Calculated properties

We ran MACE-MPA-0 (machine-learned potential) on ZnBi2SiO6 (R3) and found that its volume is 12 Å³ per atom. When Ni5Al3 (Cmmm) (-3% biaxial (001) strain at constant perpendicular cell length) is calculated with DFT (PBE) (remark: doubtful: the k-mesh, or the interpolation on it, may be too coarse), the density of states within about 0.2 eV of the Fermi level is 0.460 states/eV per atom. We ran SevenNet-0 (machine-learned potential) on Ni3Fe (C2/m) and found that its volume is 11 Å³ per atom. Experiment gives Ni3Fe (Pm-3m) a volume of 11.14 Å³/atom (diffraction). We ran DFT (PBEsol) on KMgYN2 (P-4m2) (pressure: 3 GPa) and found that its volume is 20 Å³ per atom. We ran rev-vdW-DF2 on SnReSe4 (P-6m2) (+1.6% biaxial (0001) strain at constant perpendicular cell length) and found that its mean distance to the nearest neighbour is 2.664 Å, its shortest distance from Re to its first shell of neighbours is 2.584 Å and its longest distance from Re to its first shell of neighbours is 2.584 Å. We ran r2SCAN+D3(BJ) on Bi3Sb3Se4S2 (P3m1) (at 4.5 GPa) and found that its change in volume is -8.886 %. When PtGe (F-43m) is calculated with DFT (PBE), the density of states within about 0.2 eV of the Fermi level is 0.424 states/eV per atom and the mean Fermi velocity is 9.418 10⁵ m/s. When In2CuSn (P-3m1) is calculated with DFT (PBE), the lattice constant a is 3.491 Å, the lattice constant c is 8.984 Å, the density is 7.215 g/cm³ and the mean distance to the nearest neighbour is 2.885 Å. When MgCdHfGeO6 (R3) is calculated with TASK, the electron effective mass is 0.40 electron masses. We ran HSEsol on CoNi3O4 (Cmmm) (uniaxially strained by +1% along [001]) and found that its magnetic moment is 1.1 μB per atom. We ran PET-OMat-S (machine-learned potential) on FeRuCo2Ni2 (Pm) (uniaxially strained by +1% along [010]) and found that its volume is 12 Å³ per atom. When an atomically thin sheet of TiSeTe is calculated with DFT (LDA), the work function is 5.4 eV. When W2O3Se3 (Cmm2) (pressure: 4 GPa) is calculated with PET-OMAD-S (machine-learned potential), the volume is 21 Å³ per atom. We ran PET-MAD-S 1.6 (machine-learned potential) on La2AuGe3Si3 (Amm2) (at 1 GPa) and found that its volume is 22 Å³ per atom. When ZrHf3Si4 (Pm) (pressure: 2 GPa) is calculated with DFT (r2SCAN), the density of states within about 0.2 eV of the Fermi level is 0.207 states/eV per atom. We ran DFT (PBEsol) on Au2CoAl (P3m1) (pressure: 2.5 GPa) and found that its lattice constant a is 2.825 Å, its lattice constant c is 8.440 Å, its density is 13.66 g/cm³, its mean distance to the nearest neighbour is 2.530 Å and its mean distance from the Au site to its 12 nearest neighbours is 2.819 Å. When beta-FeB (Pnma) (non-spin-polarized) is calculated with AM05, the volume is 8 Å³ per atom. Experiment gives FeB (Pnma) a volume of 8.23 Å³/atom (300 K, diffraction). When berlinite (AlPO4) (P3121) (-1.6% biaxial strain in the (11-20) plane) is calculated with MACE-MPA-0 (machine-learned potential), the volume is 14 Å³ per atom. Measurements on unstrained AlPO4 (P3121) find a volume of 12.89 Å³/atom (diffraction). We ran r2SCAN+rVV10 on Pb2InTaO6 (P4/mmm) and found that its volume is 14 Å³ per atom. We ran DFT (r2SCAN) on InGa7P5As3 (Cm) and found that its electron effective mass is 0.08 electron masses. We ran DFT (LDA) on Li2TeO3 (C2/c) (-3.6% (001) biaxial strain) and found that its hole mass (harmonic mean over directions) is 3.501 m_e. When NiPt (Pm-3m) is calculated with vdW-DF-cx, the calculated band gap is 0.0 eV. Measurements on Pt0.5Ni0.5 (alloy, disordered fcc, Fm-3m) find a band gap of 0 eV (a metal, no gap). When Mg2Zn3O5 (Cm) (+2.4% biaxial (001) strain at constant perpendicular cell length) is calculated with DFT (r2SCAN) (remark: doubtful), the hole mass (harmonic mean over directions) is 0.874 m_e. When MoRu (P4/mmm) is calculated with DFT (r2SCAN), the volume is 15 Å³ per atom.